Within r²SCAN, HfCo5NiGe6 in Cmm2 (remark: doubtful: the run may have ended in a false, metastable or unconverged electronic or spin state) is found to have a lattice constant a of 5.081 Å, a lattice constant b of 8.631 Å, a lattice constant c of 7.726 Å, a density of 9.485 g/cm³, a mean distance to the nearest neighbour of 2.434 Å and a shortest distance from Hf to its first shell of neighbours of 2.627 Å. SnS in Pnma (+2% axial strain along [001] at fixed cross-section) was studied in HSE06@PBE, where its theoretical smallest direct gap equals 1.222 eV. In experiments on unstrained SnS (alpha-SnS, orthorhombic Pnma), the smallest direct gap is 1.3 eV (single crystal, 300 K, spectroscopic ellipsometry). HfZr3O8 in Amm2 (under biaxial strain of -1% in the (001) plane) was studied in r²SCAN (remark: doubtful), where its hole mass (harmonic mean over directions) equals 1.268 m_e. bcc Fe in Im-3m was studied in RPBE, where its elastic constant C12 equals 134.2 GPa, its elastic constant C44 equals 81.59 GPa, its largest spin moment on one atom equals 2.282 μB, its Poisson's ratio (Hill average) equals 0.320, its longitudinal speed of sound in a polycrystal equals 5.799 km/s and its transverse speed of sound in a polycrystal equals 2.981 km/s. Experiment gives Fe (Im-3m) a C12 of 141 GPa (α, single crystal), a C44 of 118 GPa (single crystal, 300 K), an ordered moment of 2.2 μB (for Fe, neutron scattering), a Poisson's ratio of 0.28 (α, 293 K), a longitudinal speed of sound of 5950 m/s (polycrystal, electrolytic) and a transverse speed of sound of 3.23 km/s (293 K, isotropic solid). Within PBE+D3(BJ), AgAl3 in Pm-3m (remark: doubtful: it includes the strain energy of another functional's geometry) is found to have an energy of formation of 0.05 eV per atom. Within PBE, a two-dimensional structure of VSnS2Se2 (uniaxial ΔL/L0 = +0.75% along the in-plane direction orthogonal to a shortest lattice vector) is found to have a work function of 5.67 eV. Within PBEsol, SrSnTi2O6 in P4/mmm (pressurized to 2 GPa) (remark: doubtful) is found to have a mean electron mass of 0.59 electron masses. Within PBE+D3(BJ), Zn2NCl in R3m (under biaxial strain of +2% in the (0001) plane) is found to have a lattice constant a of 3.512 Å, a lattice constant c of 19.07 Å, a density of 4.407 g/cm³, a mean distance to the nearest neighbour of 2.063 Å, a shortest distance from Cl to its first shell of neighbours of 2.445 Å and a longest distance from Cl to its first shell of neighbours of 2.445 Å. Within PBE, ZrTaNb4N6 in P3m1 (pressurized to 10 GPa) is found to have a density of states within about 0.4 eV of the Fermi level of 0.432 states/eV per atom. Ga3B2NP4 in R3m was studied in r²SCAN, where its lattice constant a equals 3.468 Å, its lattice constant c equals 43.21 Å, its density equals 4.080 g/cm³, its mean distance to the nearest neighbour equals 2.004 Å, its shortest distance from Ga to its first shell of neighbours equals 2.095 Å and its longest distance from Ga to its first shell of neighbours equals 2.325 Å. cubic perovskite CsHgF3 (under biaxial strain of +1.2% in the (001) plane) was studied in PBEsol, where its energy relative to the unstrained cell equals 1.271 meV/atom and its mean in-plane stress, positive in tension equals 1.179 GPa. Within r²SCAN, CsPt2Te3 in R-3m is found to have a density of 7.398 g/cm³, a mean distance to the nearest neighbour of 2.797 Å, a lattice constant a of 7.996 Å, a lattice constant c of 22.04 Å and a mean distance from the Te site to its 3 nearest neighbours of 2.653 Å. Ba2FeVO6 in Pmm2 was studied in MACE-MPA-0 (machine-learned potential), where its lowest optical phonon at the zone centre (negative if imaginary) equals -309.8 cm⁻¹. A sheet of Hf3S4Se2 (+1% uniaxial strain in its plane, at right angles to a shortest lattice vector) was studied in PBE (remark: doubtful), where its mean electron mass equals 0.42 electron masses. Within GFN1-xTB (tight binding), In3GaN4 in Pm (under biaxial strain of +1% in the (001) plane) is found to have an energy relative to the unstrained cell of 1.411 meV/atom and a mean in-plane stress, positive in tension of 1.382 GPa. K2SnGeCl6 in Pm was studied in r²SCAN, where its mean distance from the K site to its 7 nearest neighbours equals 3.315 Å. Within PBE, Pb6HgZnTe8 in P2/m is found to have a density of 7.539 g/cm³, a mean distance to the nearest neighbour of 2.953 Å, a lattice constant a of 8.065 Å, a lattice constant b of 4.665 Å, a lattice constant c of 15.28 Å and a β of the conventional cell of 104.3 °. Within PBEsol, CrF3 in R-3c (nonmagnetic calculation) is found to have a lattice constant a of 5.013 Å, a lattice constant c of 13.05 Å, a density of 3.824 g/cm³ and a mean distance to the nearest neighbour of 1.878 Å. Experiment gives CrF3 (R-3c) a = 4.986, c = 13.214 Å (time-of-flight neutron powder diffraction). Experiment gives CrF3 (rhombohedral, R-3c) a density of 3.78 g/cm³ (specific gravity). Cr2NF2Cl in Pmmm was studied in PBEsol, where its density equals 4.371 g/cm³, its mean distance to the nearest neighbour equals 2.012 Å, its lattice constant a equals 2.934 Å, its lattice constant b equals 3.808 Å, its lattice constant c equals 6.509 Å and its mean distance from the Cr site to its 4 nearest neighbours equals 1.913 Å. Mo4Se3Te5 in Pm (-1% biaxial strain in the (001) plane) was studied in PBE+D2, where its hole mass (harmonic mean over directions) equals 1.498 m_e. Within r²SCAN, Sn2CGe in Cm is found to have a density of states within about 0.2 eV of the Fermi level of 0.057 states/eV per atom. Fe2HfO4 in Fd-3m was studied in PBE, where its net moment equals 1.14 μB per atom. Within PBEsol, Na2BaNBr in P4/mmm is found to have an energy of formation of -0.70 eV per atom. Within PBEsol, InSbS4 in Cmmm (pressurized to 6 GPa) is found to have a longest distance from S to its first shell of neighbours of 2.575 Å and a change in volume of -7.592 %.